{"formula": "Sc₃Y₂LaO₉", "sg": "Cm", "xc": "HSE06 hybrid DFT", "average volume per atom [Å³/atom]": 12.9}
{"formula": "D019 Co₃Mo", "sg": "P6₃/mmc", "case": "-2% [11̄00] uniaxial strain", "lab value": "unstrained Co3Mo (P63/mmc): volume = 11.69 Å³/atom (diffraction)", "xc": "EAM (force field)", "average volume per atom [Å³/atom]": 12.6}
{"formula": "Mg2SnSiN4", "sg": "I-42m", "case": "at 3 GPa", "xc": "MACE-MPA-0+D3(BJ) (machine-learned potential)", "average volume per atom [Å³/atom]": 11.9}
{"formula": "Ni₆SiC₂F₆", "sg": "P3̄1m", "xc": "r2SCAN+rVV10", "average volume per atom [Å³/atom]": 10.3}